According to Stillinger-Weber (force field), HgZnSe$_2$ in P3m1 has a lowest optical phonon frequency at Γ (imaginary shown as negative) of 56.39 cm-1.

According to HSEsol, InGaO$_3$ in R32 (on the lattice of InAlO3) has a calculated energy band gap of 3.74 eV. Measurements on unstrained InGaO3 (β-Ga2O3 type, C2/m) find a band gap of 3.3 eV (approximate).

According to GGA-PBE, SiGe$_{11}$ in P3m1 (+0.75% uniaxial strain along [11-20]) has a strain energy of 0.500 meV per atom and an axial stress under uniaxial loading (tensile positive) of 0.902 GPa.

According to GGA-PBE, Al$_5$GaP$_6$ in P31m (on the lattice of Al5GaAs6) has an isotropic shear modulus μ (Hill approximation) of 42.75 GPa, a Hill Young's modulus E$_H$ of 98.24 GPa, a stiffness matrix element C11 of 108.4 GPa, a stiffness matrix element C12 of 20.70 GPa and a stiffness matrix element C13 of 10.87 GPa.

According to r²SCAN, anatase HfO$_2$ in I4$_1$/amd (remark: doubtful: it includes the strain energy of another functional's geometry) has a ΔE (vs. P21/c phase) of 32.66 meV per atom.

According to GGA-PBE, LiNbO3-type LiTaO$_3$ (remark: doubtful) has a conduction-band effective mass of 1.01 m0.

At the PBE+D3(BJ) level, berndtite (SnS$_2$) in P$\bar{3}$m1 shows a ΔE (vs. P63mc phase) of -1.11 meV per atom.

At the EAM (force field) level, TiFe in Pm-3m shows a volume per atom of 14.1 Å^3/atom. Experiment gives TiFe (Pm-3m) a volume of 13.18 Å³/atom (diffraction).